Simulation summary

* HfPt2NiSi4 (space group Pm), Ag at the Pt position (9-fold site), 1 out of 8: HSE06 average DOS within approximately ±0.4 eV of the Fermi level 0.270 states/eV per atom
* Hf3ZrN2 (space group P-3m1), neutral interstitial Zr, 36-atom supercell, referenced to the pure elements: LDA (remark: doubtful: it includes the strain energy of another functional's geometry) E_f 4.75 eV
* LaCuSTe (space group P2_1/c): r2SCAN V/N 23.7 Å^3/atom [observed: volume = 23.46 Å³/atom (153 K, diffraction)]
* InGa7PSb7 (space group Cm), neutral vacant Ga site (site 7 of 7), 32-atom supercell, referenced to the pure elements: HSE06 (remark: doubtful: it includes the strain energy of another functional's geometry) E_f 2.89 eV